First-principles data

| compound | space group | case | theory | atomic volume [Å3/atom] | experiment |
|---|---|---|---|---|---|
| MoNi | Pmma | - | DFT (PBEsol) | 12.7 | - |
| wurtzite GaAs | P6₃mc | - | DFT (PBEsol) | 22.7 | GaAs (F-43m): volume = 22.59 Å³/atom (diffraction) |
| Nb₂Te₂Se | C2/m | - | DFT (r2SCAN) | 23.5 | - |
| PdAgAuSe | C2/m | 2/2 superlattice | DFT (r2SCAN) | 18.8 | - |
| AgGaSe₂ | P4̄m2 | - | DFT (LDA) | 23.6 | AgGaSe2 (I-42d): volume = 24.42 Å³/atom (diffraction) |
| LiBa2CuO4 | P4/mmm | - | hybrid DFT (HSE06) | 15.1 | - |
| AlGaSSe₂ | Imm2 | 1/1 superlattice | DFT (r2SCAN) | 27.4 | - |
| BaCuSb | P6₃/mmc | - | PBEsol+D3(BJ) | 27.0 | - |